shandite-type Pb2Pd3S2 by r²SCAN → width of the energy window where the principal components of Re ε differ in sign 0.00 eV, C* (CIE L*C*h) 1, lightness L* 74, color coordinate a* 0.00, color coordinate b* -1, lowest of the three principal plasma energies 1.61 eV
Mg2GeO4 [Fd-3m], temperature: 300 by r²SCAN → lattice thermal conductivity along [001] at 300 K obtained by solving the BTE with r2SCAN force constants 34.52 W/(m K)
Bi2Na3Sn [Imma] by r2SCAN+rVV10 → bulk modulus B 27 GPa
inverse Heusler CoFe2Ga by r²SCAN → atomic volume 12 Å³ per atom [measured: CoFe2Ga (Fm-3m): volume = 11.99 Å³/atom (diffraction)]